Calculated properties

Task: estimate the PBEsol result for alpha-cristobalite O2Si (P = 4 GPa) (remark: without LO-TO splitting).
Answer: highest-frequency Γ mode without LO–TO splitting 1139 cm-1
Experimentally, O2Si (P41212) at ambient pressure has a highest zone-centre phonon of 1196 cm⁻¹ (powder, infrared spectroscopy).

Q: What does SevenNet-l3i5 (machine-learned potential) give for Hf2O6PbSn in Amm2 (remark: without LO-TO splitting)?
A: The highest-frequency Γ mode without LO–TO splitting is 682 cm-1.

Task: estimate the r²SCAN result for palmierite-type O8Sr3V2 (remark: without LO-TO splitting).
Answer: highest-frequency Γ mode without LO–TO splitting 900 cm-1

Task: estimate the SevenNet-l3i5 (machine-learned potential) result for O5Pb3V in I4/mcm (remark: doubtful: it relaxed to a cell whose proportions differ from the given one's by over 8%; without LO-TO splitting).
Answer: highest-frequency Γ mode without LO–TO splitting 639 cm-1

Task: estimate the r²SCAN result for CO2 in P6222 (remark: without LO-TO splitting).
Answer: highest-frequency Γ mode without LO–TO splitting 1261 cm-1
In the lab, CO2 (alpha-CO2 (cubic), Pa-3) shows a highest zone-centre phonon of 2344 cm⁻¹ (film, 65 K, infrared transmission spectroscopy).

Q: What does PBE+D4 give for BN in F-43m (uniaxially strained by -3% along [111]) (remark: without LO-TO splitting)?
A: The highest-frequency Γ mode without LO–TO splitting is 1135 cm-1.
Measurements on unstrained BN (zinc blende, F-43m) find a highest zone-centre phonon of 1055 cm⁻¹ (UV Raman).

Task: estimate the RPBE result for Na3As-type Na3Sb (+1.6% (0001) biaxial strain) (remark: without LO-TO splitting).
Answer: highest-frequency Γ mode without LO–TO splitting 192 cm-1

Q: What does PET-OMat-S (machine-learned potential) give for Cd2ClP in P3m1 (same cell size and shape as Cd2AsCl) (remark: without LO-TO splitting)?
A: The highest-frequency Γ mode without LO–TO splitting is 288 cm-1.